Calculated properties

- Ba2ZrPbO6 [P4/mmm], +2.4% biaxial strain in the (001) plane: SevenNet-l3i5 (machine-learned potential) (remark: without LO-TO splitting) top zone-centre optical mode 665 cm⁻¹
- Al6P5As [P3m1, no. 156]: PBEsol (remark: without LO-TO splitting) top zone-centre optical mode 472 cm⁻¹
- NaLiC2 [Imm2, no. 44], +3% (010) biaxial strain: r2SCAN+D3(BJ) (remark: without LO-TO splitting) top zone-centre optical mode 1920 cm⁻¹
- BaCdBiF [P4/nmm]: PET-MAD-S 1.6 (machine-learned potential) (remark: without LO-TO splitting) top zone-centre optical mode 213 cm⁻¹
- MgZn3O4 [P-4m2], +3% uniaxial strain along [110]: MACE-MPA-0 (machine-learned potential) (remark: without LO-TO splitting) top zone-centre optical mode 558 cm⁻¹
- ZrSe2 [P42/nmc, no. 137]: r2SCAN (remark: without LO-TO splitting) top zone-centre optical mode 237 cm⁻¹
- Ga2Al2SnO8 [C2/m]: MACE-MPA-0 (machine-learned potential) (remark: without LO-TO splitting) top zone-centre optical mode 783 cm⁻¹
- GaBP2 [R3m], -4.5% biaxial strain in the (0001) plane: PET-OMat-S+D3(BJ) (machine-learned potential) (remark: without LO-TO splitting) top zone-centre optical mode 726 cm⁻¹
- InAlO3 [R3m, no. 160], -2.25% (10-10) biaxial strain: PBE (remark: without LO-TO splitting) top zone-centre optical mode 665 cm⁻¹
- Li2ZrMoO6 [R3]: MACE-MPA-0 (machine-learned potential) (remark: without LO-TO splitting) top zone-centre optical mode 855 cm⁻¹
- GaAlN2 [Pmn21, no. 31]: SevenNet-l3i5 (machine-learned potential) (remark: without LO-TO splitting) top zone-centre optical mode 706 cm⁻¹
- Ta2Cu [P4/mmm]: PBE (remark: without LO-TO splitting) top zone-centre optical mode 231 cm⁻¹
- CdZnTe2 [P3m1, no. 156]: PET-OMat-S+D3(BJ) (machine-learned potential) (remark: without LO-TO splitting) top zone-centre optical mode 177 cm⁻¹
- SrAg2Si2 [I4/mmm, no. 139], +2% biaxial strain in (001), no Poisson relaxation: PET-OMAD-S (machine-learned potential) (remark: without LO-TO splitting) top zone-centre optical mode 392 cm⁻¹
- zincblende GaP [F-43m, no. 216]: PBEsol (remark: without LO-TO splitting) top zone-centre optical mode 358 cm⁻¹; vs lab value: highest zone-centre phonon = 367 cm⁻¹ (zinc blende, Raman spectroscopy)
- Lu3NbO7 [Cmmm, no. 65]: MACE-MPA-0+D3(BJ) (machine-learned potential) (remark: without LO-TO splitting) top zone-centre optical mode 777 cm⁻¹